CoCu (space group P-6m2) (+2.25% biaxial strain in the (10-10) plane) was studied in LDA (VWN), where its density of states within about 0.2 eV of the Fermi level equals 1.125 states/eV per atom, its mean Fermi velocity equals 2.933 10⁵ m/s, its spin polarisation near the Fermi level equals -67.60 % and its largest spin moment on one atom equals 1.557 μB. Within r²SCAN, Pb4GeCSn2 (space group Pm) (remark: doubtful: it includes the strain energy of another functional's geometry) is found to have a formation energy of 0.4 eV per atom. WS$_2$ (space group P6$_3$/mmc, hexagonal) ((0001)-plane biaxial strain: -1%) was studied in PBE+D3(BJ) (remark: without LO-TO splitting), where its highest zone-center phonon equals 443 cm⁻¹. In experiments on unstrained WS2 (P63/mmc), the highest zone-centre phonon is 438.3 cm⁻¹ (powder, 300 K, infrared reflectance). Within GFN1-xTB (tight binding), GeSi$_2$N$_4$ (space group Pm, monoclinic) (uniaxial [001] strain of -3%) is found to have a volume of 12 Å³ per atom. AlIn$_5$P$_4$As$_2$ (space group Cm, monoclinic) ((001)-plane biaxial strain: +2%) was studied in PET-MAD-S 1.6 (machine-learned potential), where its energy relative to the unstrained cell equals 8.378 meV/atom and its mean in-plane stress, positive in tension equals 2.548 GPa. Within PBEsol, LiSi$_2$C$_4$ (space group Amm2, orthorhombic) is found to have a density of states within about 0.2 eV of the Fermi level of 0.183 states/eV per atom. Within r²SCAN, LaBa$_2$SbO$_6$ (space group R$\bar{3}$, rhombohedral) is found to have a volume of 16 Å³ per atom. ordered MgGe$_{0.5}$Si$_{0.5}$N$_2$ (space group Pc, monoclinic) (uniaxial [100] strain of +2%) was studied in HSE06@PBE, where its calculated smallest direct gap equals 5.062 eV.